Q: What does r²SCAN give for monoclinic SiGe<sub>2</sub>N<sub>4</sub> (P2<sub>1</sub>/m)?
A: The a-axis length is 7.877 Å, the unit-cell parameter b is 3.020 Å, the cell parameter along the c axis is 7.900 Å, the ρ<sub>calc</sub> is 4.660 g/cc, the ⟨d<sub>NN</sub>⟩ is 1.774 Å and the interaxial angle β in the conventional cell is 119.6 degrees.

Task: estimate the GGA-PBEsol result for rhombohedral SnGe (R-3m).
Answer: a-axis length 4.324 Å and cell parameter along the c axis 21.18 Å

Task: estimate the GGA-PBE result for rhombohedral Si<sub>2</sub>CGe (R3m) (with +0.5% equibiaxial strain parallel to (0001) in the ordered crystal's frame).
Answer: a-axis length 3.476 Å and cell parameter along the c axis 17.90 Å

Task: estimate the r²SCAN result for GaAl3P4 (Cc).
Answer: a-axis length 13.39 Å, unit-cell parameter b 7.732 Å, cell parameter along the c axis 6.697 Å, ρ<sub>calc</sub> 2.789 g/cc, ⟨d<sub>NN</sub>⟩ 2.367 Å and interaxial angle β in the conventional cell 109.5 degrees

Task: estimate the r²SCAN result for substitutional In on the Sn site (InSn) in tetragonal SnPb<sub>3</sub>S<sub>4</sub> (P4/mmm) (1-in-4 replacement).
Answer: a-axis length 4.193 Å, cell parameter along the c axis 11.85 Å, average bond length at the dopant site (6 nearest neighbors) 2.917 Å and relative change in mean atomic volume -0.494 %

Task: estimate the GGA-PBE result for Al2Ir (P4/mmm).
Answer: a-axis length 4.286 Å and cell parameter along the c axis 2.815 Å

Task: estimate the GGA-PBEsol result for rhombohedral Cd<sub>2</sub>PI (R3m).
Answer: a-axis length 4.350 Å, cell parameter along the c axis 22.61 Å, ρ<sub>calc</sub> 5.147 g/cc, ⟨d<sub>NN</sub>⟩ 2.590 Å and shortest interatomic distance 2.441 Å

Task: estimate the PBE+D3(BJ) result for substitutional Nb on the Sn site (NbSn) in monoclinic SnTiS<sub>4</sub> (P2/m) (1-in-4 replacement).
Answer: a-axis length 5.604 Å, unit-cell parameter b 3.525 Å, cell parameter along the c axis 6.121 Å, average bond length at the dopant site (6 nearest neighbors) 2.460 Å and relative change in mean atomic volume -1.499 %

Task: estimate the GGA-PBE result for trigonal AlSi<sub>11</sub>Ge<sub>12</sub> (P3m1).
Answer: a-axis length 7.951 Å and cell parameter along the c axis 9.777 Å

Q: What does DFT-LDA give for In substituting for Si (10-fold site) in CoNiSi4 (R-3m) (1 in 16)?
A: The a-axis length is 3.794 Å, the cell parameter along the c axis is 18.58 Å, the average bond length at the dopant site (10 nearest neighbors) is 2.596 Å and the relative change in mean atomic volume is 3.305 %.

Task: estimate the r²SCAN result for N substituting for O (site 3 of 3) in GeSn3O8 (Immm) (1 in 16).
Answer: a-axis length 6.273 Å, unit-cell parameter b 6.640 Å, cell parameter along the c axis 6.651 Å, average bond length at the dopant site (3 nearest neighbors) 2.070 Å and relative change in mean atomic volume 0.926 %

Task: estimate the rev-vdW-DF2 result for substitutional As on the Se site (AsSe) in rhombohedral MoWS<sub>3</sub>Se (R3m) (1 in every 4, with -1.5% equibiaxial strain parallel to (0001) in the ordered crystal's frame).
Answer: a-axis length 3.157 Å, cell parameter along the c axis 37.70 Å, average bond length at the dopant site (3 nearest neighbors) 2.574 Å and relative change in mean atomic volume -0.292 %

Q: What does GGA-PBEsol give for Mg substituting for Ga in InGaPAs (P-4m2) (under +1.5% of biaxial strain in the (001) plane (on the ordered crystal's own axes), 1 in 8)?
A: The a-axis length is 4.130 Å, the cell parameter along the c axis is 11.49 Å, the average bond length at the dopant site (4 nearest neighbors) is 2.544 Å and the relative change in mean atomic volume is 0.869 %.

Q: What does GGA-PBEsol give for substitutional N on the O site (NO) (site 4 of 4) in orthorhombic Ti<sub>2</sub>PbBaO<sub>6</sub> (Pmm2) (doped with 16.7% nitrogen)?
A: The a-axis length is 3.908 Å, the unit-cell parameter b is 7.948 Å, the cell parameter along the c axis is 4.144 Å, the average bond length at the dopant site (2 nearest neighbors) is 2.030 Å and the relative change in mean atomic volume is 1.860 %.

When MoFe2B4 (Immm) is measured, a = 2.987, b = 3.097, c = 12.75 Å (single crystal, 293 K, single-crystal X-ray diffraction, on the paper's own axes).
Task: estimate the GGA-PBEsol result for MoFe2B4 (Immm).
Answer: a-axis length 2.960 Å, unit-cell parameter b 3.060 Å, cell parameter along the c axis 12.49 Å, ρ<sub>calc</sub> 7.363 g/cc, ⟨d<sub>NN</sub>⟩ 1.930 Å and shortest interatomic distance 1.778 Å

Q: What does r²SCAN give for trigonal AlGaBAs<sub>3</sub> (P3m1)?
A: The a-axis length is 3.807 Å and the cell parameter along the c axis is 9.465 Å.

Task: estimate the DFT-LDA result for substitutional Hf on the Ti site (HfTi) (site 1 of 2) in monoclinic PtIrTi<sub>2</sub>Si<sub>4</sub> (Pm) (ε<sub>biaxial</sub> = +1.5%, strain plane (100) in the ordered-cell basis, Hf doping level 12.5%).
Answer: a-axis length 5.022 Å, unit-cell parameter b 3.988 Å, cell parameter along the c axis 5.664 Å, average bond length at the dopant site (11 nearest neighbors) 2.829 Å and relative change in mean atomic volume 0.802 %

Q: What does r²SCAN give for tetragonal SnGaTe<sub>2</sub> (P4/mmm)?
A: The a-axis length is 4.355 Å and the cell parameter along the c axis is 6.108 Å.

Task: estimate the r²SCAN result for hexagonal MoZrN<sub>2</sub> (P-6m2).
Answer: a-axis length 2.983 Å and cell parameter along the c axis 5.699 Å

Q: What does GGA-PBEsol give for substitutional O on the N site (ON) (site 4 of 8) in monoclinic Si<sub>3</sub>Ge<sub>3</sub>N<sub>8</sub> (Cc) (1-in-16 replacement)?
A: The a-axis length is 7.939 Å, the unit-cell parameter b is 14.21 Å, the cell parameter along the c axis is 5.753 Å, the average bond length at the dopant site (3 nearest neighbors) is 1.906 Å and the relative change in mean atomic volume is 1.384 %.

Q: What does GGA-PBEsol give for InGa2Al3As6 (Pm)?
A: The a-axis length is 7.051 Å, the unit-cell parameter b is 4.066 Å and the cell parameter along the c axis is 9.951 Å.

Q: What does r²SCAN give for substitutional Bi on the Sn site (BiSn) (next to 4 Sn) in trigonal Sn<sub>2</sub>GeSi (P3m1) (doped with 6.25% bismuth)?
A: The a-axis length is 4.272 Å, the cell parameter along the c axis is 14.26 Å, the average bond length at the dopant site (4 nearest neighbors) is 2.880 Å and the relative change in mean atomic volume is 0.884 %.

Q: What does GGA-PBEsol give for substitutional Te on the As site (TeAs) in rhombohedral Tl<sub>3</sub>AsS<sub>3</sub> (R3m) (1-in-4 replacement)?
A: The a-axis length is 9.437 Å, the cell parameter along the c axis is 6.992 Å, the average bond length at the dopant site (3 nearest neighbors) is 2.420 Å and the relative change in mean atomic volume is 0.430 %.

Task: estimate the GGA-PBEsol result for Si substituting for Ga in GaAs (Cmc21) (under +1% of biaxial strain in the (10-10) plane, 1 in 16).
Answer: a-axis length 4.028 Å, unit-cell parameter b 6.864 Å, cell parameter along the c axis 6.640 Å, average bond length at the dopant site (4 nearest neighbors) 2.405 Å and relative change in mean atomic volume -0.076 %